[GW (G₀W₀@r2SCAN)] BaTeO4 (barium tellurate) (P21/c, #14): theoretical largest Eg near the Fermi energy = 5.062 eV, theoretical electronic gap between occupied and empty levels = 5.062 eV
[DFT (r2SCAN)] In2Ga3Al3P8 (Pm, #6), neutral Ga on the In site (site 1 of 2), 32-atom supercell: theoretical largest Eg near the Fermi energy = 1.738 eV, theoretical electronic gap between occupied and empty levels = 1.738 eV
[N12-SX] cubic zirconium vanadate (Pa-3, #205), Ga incorporated on the Zr sublattice, 1 of 4 replaced (remark: doubtful: the k-mesh, or the interpolation on it, may be too coarse): theoretical largest Eg near the Fermi energy = 3.452 eV [experiment: undoped ZrV2O7 (Pa-3): optical gap = 2.05 eV (ceramic, 298 K, UV-vis absorption)]
[hybrid DFT (HSE06)] Li3TaSSe3 (R3m, #160), Cl incorporated on the Se sublattice, 1 of 12 replaced: theoretical largest Eg near the Fermi energy = 2.148 eV, theoretical electronic gap between occupied and empty levels = 1.418 eV, net spin magnetic moment per cell = 1 Bohr magnetons, maximum spin magnetic moment on a single atom = 0.470 Bohr magnetons
[hybrid DFT (HSE06)] Cu4TiTe4 (I-42m, #121), Bi incorporated on the Te sublattice, 1 of 16 replaced (remark: doubtful: a missing or small moment may come from starting with too little spin, or none): theoretical largest Eg near the Fermi energy = 0.944 eV, theoretical electronic gap between occupied and empty levels = 0.000 eV, net spin magnetic moment per cell = 0.000 Bohr magnetons, maximum spin magnetic moment on a single atom = 0.000 Bohr magnetons
[r2SCAN+D3(BJ)+SOC] wurtz-stannite copper zinc silicon sulfide: theoretical largest Eg near the Fermi energy = 1.731 eV, theoretical electronic gap between occupied and empty levels = 1.731 eV [experiment: band gap = 2.94 eV (orthorhombic, wurtzite-derived)]
[hybrid DFT (HSE06)] BaPbTi2O6 (Amm2), neutral Pb-on-Ti antisite, 30-atom cell: theoretical largest Eg near the Fermi energy = 3.240 eV, theoretical electronic gap between occupied and empty levels = 3.240 eV
[PBEsol+U] epsilon-vanadium oxyphosphate (Cc, #9), Ge incorporated on the P sublattice, 1 of 4 replaced: theoretical largest Eg near the Fermi energy = 2.050 eV, theoretical electronic gap between occupied and empty levels = 0.000 eV
[DFT (r2SCAN)] InSiTe3 (P-31m, #162), Rh incorporated on the In sublattice, 1 of 6 replaced: theoretical largest Eg near the Fermi energy = 0.740 eV, theoretical electronic gap between occupied and empty levels = 0.740 eV
[DD-PBE0] KMgAgSe2 (Cmme), neutral K-on-Ag antisite, 30-atom cell: theoretical largest Eg near the Fermi energy = 3.090 eV, theoretical electronic gap between occupied and empty levels = 3.090 eV
[hybrid DFT (HSE06)] LiF2H (R-3m), O substituting for F, 1 in 16 (remark: doubtful: the run may have ended in a false, metastable or unconverged electronic or spin state): theoretical largest Eg near the Fermi energy = 6.467 eV
[DFT (r2SCAN)] 6H-zinc sulphide, Te incorporated on the S sublattice (site 1 of 3), 1 of 24 replaced: theoretical largest Eg near the Fermi energy = 2.220 eV, theoretical electronic gap between occupied and empty levels = 2.220 eV [experiment: undoped ZnS (6H, P63mc): band gap = 3.84 eV]
[hybrid DFT (HSE06)] chalcopyrite zinc tin phosphide (I-42d, #122), Bi incorporated on the P sublattice, 1 of 16 replaced: theoretical largest Eg near the Fermi energy = 1.204 eV, theoretical electronic gap between occupied and empty levels = 1.204 eV [experiment: undoped ZnSnP2 (I-42d): band gap = 1.66 eV]
[hybrid DFT (HSE06)] monoclinic InVO4 (C2/m), Hf substituting for In (site 2 of 2), 1 in 4: theoretical largest Eg near the Fermi energy = 2.973 eV, theoretical electronic gap between occupied and empty levels = 0.208 eV, net spin magnetic moment per cell = 1 Bohr magnetons, maximum spin magnetic moment on a single atom = 0.526 Bohr magnetons
[HLE17] MgAl2GeN4 (Pm, #6), neutral Mg on the Ge site, 32-atom supercell: theoretical largest Eg near the Fermi energy = 2.452 eV, theoretical electronic gap between occupied and empty levels = 0.000 eV
[DFT-LDA] β-digallium triselenide, Mo incorporated on the Ga sublattice (site 1 of 2), 1 of 12 replaced (remark: doubtful): theoretical largest Eg near the Fermi energy = 0.517 eV [experiment: undoped Ga2Se3 (Cc): band gap = 2.28 eV (optical absorption edge)]
[optB88-vdW] BaP3 (P21/c, #14): theoretical largest Eg near the Fermi energy = 1.438 eV, theoretical electronic gap between occupied and empty levels = 1.438 eV
[DFT (r2SCAN)] Ga6Al2As3Sb5 (Pm, #6): theoretical largest Eg near the Fermi energy = 0.633 eV, theoretical electronic gap between occupied and empty levels = 0.633 eV
[rMS-RPBEl] Cu2CdIn2Se5 (P1, #1), neutral missing Se atom (site 5 of 5), 30-atom supercell: theoretical largest Eg near the Fermi energy = 0.349 eV, theoretical electronic gap between occupied and empty levels = 0.349 eV
[r2SCAN0] Li3SbNi2O6 (C2/m, #12), neutral Li on the Ni site, 36-atom supercell (remark: doubtful): theoretical largest Eg near the Fermi energy = 2.781 eV
[RS-DDH] MgCd2Zn3S6 (P3m1, #156), neutral Mg on the Zn site (site 2 of 3), 48-atom supercell: theoretical largest Eg near the Fermi energy = 2.918 eV, theoretical electronic gap between occupied and empty levels = 2.918 eV
[hybrid DFT (HSE06)] Ba3NiSb2O9 (P-3m1, #164), neutral missing O atom (next to 1 Ni and 1 Sb), 30-atom supercell: theoretical largest Eg near the Fermi energy = 0.761 eV, theoretical electronic gap between occupied and empty levels = 0.761 eV, net spin magnetic moment per cell = 4 Bohr magnetons, maximum spin magnetic moment on a single atom = 1.754 Bohr magnetons
[M06-SX] Ga2Al2As3Sb (P3m1, #156): theoretical largest Eg near the Fermi energy = 0.803 eV, theoretical electronic gap between occupied and empty levels = 0.803 eV
[hybrid DFT (HSE06)] ZnGeO3 (Pnma), Ga substituting for Zn, 1 in 8: theoretical largest Eg near the Fermi energy = 3.431 eV, theoretical electronic gap between occupied and empty levels = 0.000 eV